First-principles data

At the PBEsol level, NbAs in I41md shows a density of 8.133 g/cm³, a mean distance to the nearest neighbour of 2.602 Å, a lattice constant a of 3.438 Å, a lattice constant c of 11.59 Å and a mean distance from As to its 6 nearest neighbours of 2.606 Å. Experiment gives NbAs (I41md) a density of 7.93 g/cm³ (tetragonal) and a = 3.449, c = 11.665 Å.
At the PET-MAD-S 1.6 (machine-learned potential) level, Mg₃Zn₃SSe₅ in Cm, No. 8 (m/n superlattice, m = 1, n = 1) shows a formation energy of -1.2 eV per atom.
According to LDA+U, an atomically thin sheet of CoO₂ (cobalt dioxide) (bilayer, parallel stacking, O over Co) has an electron affinity of 7.7 eV.
According to r2SCAN, ordered Hf₀.₅Ti₀.₅Si₀.₅Ge₀.₅ in Pm, No. 6 has a density of states within about 0.4 eV of the Fermi level of 0.329 states/eV per atom.
According to PBEsol, NbWRe in Cmmm, No. 65 (m/n superlattice, m = 1, n = 1) has a density of states within about 0.4 eV of the Fermi level of 0.562 states/eV per atom.
At the PBEsol level, HfBiZn in P4/mmm, No. 123 (m/n superlattice, m = 1, n = 1) shows a bulk modulus of 61 GPa.
At the LDA level, an atomically thin sheet of WSSe (bilayer, parallel stacking, S over W) (remark: doubtful) shows an ionization energy of 4.6 eV.
At the r2SCAN level, cubic antiperovskite Sr₃GeO shows a volume of 26 Å³ per atom. In experiments on Sr3GeO (Pnma), the volume is 25.73 Å³/atom (diffraction).
At the MACE-MPA-0 (machine-learned potential) level, ordered PtGe₀.₂₅Si₀.₇₅ in Pm, No. 6 shows a formation energy of -0.6 eV per atom.
At the PBE level, ordered Cd₀.₅Zn₀.₅S₀.₇₅Te₀.₂₅ in Pmm2, No. 25 shows an electron effective mass of 0.10 electron masses.
According to PBE, AlInGaSb3 in P-4m2 (1 + 1 superlattice) has a formation energy of -0.1 eV per atom.
According to PBEsol, Fe2CoRhN in P4/mmm (1 + 1 superlattice) has a magnetic moment of 1.4 μB per atom.
At the WC level, ZrNbN₂ in C2/m, No. 12 shows a density of states within about 0.4 eV of the Fermi level of 0.364 states/eV per atom.
At the LDA level, an atomically thin sheet of TaS₂ (tantalum disulfide) (parallel bilayer, S-on-S stacking) shows a work function of 6.2 eV.
According to LDA, an atomically thin sheet of MoTe₂ (molybdenum ditelluride) (180°-twisted bilayer, Te-on-Mo stacking) has a calculated band gap of 0.9 eV.
According to HSE06@PBE, a sheet of In2SeS (two layers, turned 180°, Se over In) has a calculated smallest direct gap of 1.891 eV.
At the MACE-MPA-0 (machine-learned potential) level, CrMoNi₆ in P2₁/m, No. 11 (m/n superlattice, m = 2, n = 2) (remark: not the ground state) shows a formation energy of -0.1 eV per atom.
According to revTPSS, ZrTiSiGe in Pm (remark: doubtful: it includes the strain energy of another functional's geometry) has a formation energy of -0.9 eV per atom.
At the PBEsol level, ordered Hf₀.₅Ti₀.₅NbSi₄ in Amm2, No. 38 shows a formation energy of -0.6 eV per atom.
According to PBEsol, CoPtNi2 in P2/m has a formation energy of 0.0 eV per atom.
According to PBEsol, VCr in P4/mmm (3 + 3 superlattice) has a density of 7.154 g/cm³, a mean distance to the nearest neighbour of 2.482 Å, a lattice constant a of 2.870 Å, a lattice constant c of 8.700 Å, a mean distance from V to its 8 nearest neighbours of 2.520 Å and a mean distance from Cr to its 8 nearest neighbours of 2.469 Å.
According to r²SCAN+rVV10, 3R-MoSSe in R3m has a calculated band gap of 0.9 eV. Measurements on MoSSe (P3m1) find a band gap of 1.96 eV (film, 1 layer, 13 K, scanning tunnelling spectroscopy).
At the r2SCAN level, H₂CaCdO₂Cl₂ in P3m1, No. 156 (m/n superlattice, m = 3, n = 3) shows a formation energy of -1.8 eV per atom.
At the HSE06@PBE level, an atomically thin sheet of CdInAlS₄ (remark: doubtful) shows an ionization energy of 5.9 eV.